First-principles data

With r²SCAN, we obtain for tetragonal GeMn₂Se₄ (space group P4̄2m, No. 111) a largest atomic moment of 4.21 μB, a magnetisation of 0.00 T and a lead of parallel spins over the best other order of -91 meV per magnetic atom.
With r2SCAN+U, we obtain for tetragonal Fe₂O₁₀Sr₇ (space group I4/mmm, No. 139) a largest atomic moment of 3.73 μB, a magnetisation of 0.00 T and a lead of parallel spins over the best other order of -248 meV per magnetic atom.
In experiments on CaFe2O4 (Pnma), the ordered moment is 4 μB (for Fe, 4.2 K). Calculations on cubic spinel CaFe₂O₄ with r2SCAN+U yield a largest atomic moment of 4.02 μB, a magnetisation of 0.00 T and a lead of parallel spins over the best other order of -16.6 meV per magnetic atom.
With r²SCAN, we obtain for orthorhombic Gd₂O₄SiTe (space group Pbcm, No. 57) a largest atomic moment of 6.91 μB, a magnetisation of 0.00 T and a lead of parallel spins over the best other order of -2 meV per magnetic atom.
With r²SCAN, we obtain for YbCu3Mn4O12 (space group Im-3) (remark: the magnetic order is undecided) a largest atomic moment of 2.64 μB, a magnetisation of 0.56 T and a size of the spin polarisation at Fermi level of 100 %.
Calculations on cubic CaMnO₂ (space group Fd3̄m, No. 227) with r2SCAN+U yield a largest atomic moment of 4.32 μB, a magnetisation of 0.00 T and a lead of parallel spins over the best other order of -11.8 meV per magnetic atom.
Calculations on monoclinic Ca₄Fe₂O₁₁Ti₂ (space group Cc, No. 9) with r2SCAN+U yield a largest atomic moment of 3.87 μB, a magnetisation of 0.00 T and a lead of parallel spins over the best other order of -195 meV per magnetic atom.
With r2SCAN+rVV10, we obtain for Cs4PtO4 (space group C2/m) a largest atomic moment of 0.65 μB, a magnetisation of 0.00 T and a lead of parallel spins over the best other order of -5 meV per magnetic atom.
Calculations on LiV4O5 (space group P-1) with r²SCAN yield a largest atomic moment of 1.96 μB, a magnetisation of 0.01 T, a size of the spin polarisation at Fermi level of 34 % and a lead of parallel spins over the best other order of -305.6 meV per magnetic atom.
With r²SCAN, we obtain for MnFeNiAs (space group Cmcm) (remark: the magnetic order is undecided) a largest atomic moment of 3.77 μB, a magnetisation of 0.00 T, a size of the spin polarisation at Fermi level of 0.0 % and a lead of parallel spins over the best other order of -36.6 meV per magnetic atom.
With r²SCAN, we obtain for trigonal Bi₂NTi₆ (space group P3̄m1, No. 164) (remark: the magnetic order is undecided) a largest atomic moment of 0.20 μB, a magnetisation of 0.00 T, a size of the spin polarisation at Fermi level of 0.0 % and a lead of parallel spins over the best other order of 0.0 meV per magnetic atom.
Calculations on monoclinic CrF₄GaRb (space group Cm, No. 8) with r2SCAN+U yield a largest atomic moment of 2.99 μB, a magnetisation of 0.00 T and a lead of parallel spins over the best other order of -2 meV per magnetic atom.
With GGA-PBE, we obtain for triclinic Br₄Cl₈K₃Mn₃ (space group P1̄, No. 2) a largest atomic moment of 3.49 μB, a magnetisation of 0.25 T and a lead of parallel spins over the best other order of 8 meV per magnetic atom.
With r²SCAN, we obtain for monoclinic Ca₂O₆PtRh (space group P2₁/m, No. 11) (remark: the magnetic order is undecided) a largest atomic moment of 0.45 μB, a magnetisation of 0.10 T, a size of the spin polarisation at Fermi level of 96 % and a lead of parallel spins over the best other order of 0.0 meV per magnetic atom.
As measured, CrB2 (P6/mmm) has an ordered moment of 0.5 μB (for Cr, in a cycloidal order, by neutron scattering, on a very thin sample). Calculations on CrB2 (space group R-3m) with r²SCAN yield a largest atomic moment of 0.25 μB, a magnetisation of 0.00 T, a size of the spin polarisation at Fermi level of 0.0 % and a lead of parallel spins over the best other order of -1 meV per magnetic atom.
Calculations on rhombohedral Mn₂O₆Sr₃ (space group R3̄m, No. 166) with r2SCAN+U yield a largest atomic moment of 4.23 μB, a magnetisation of 0.00 T and a lead of parallel spins over the best other order of -62 meV per magnetic atom.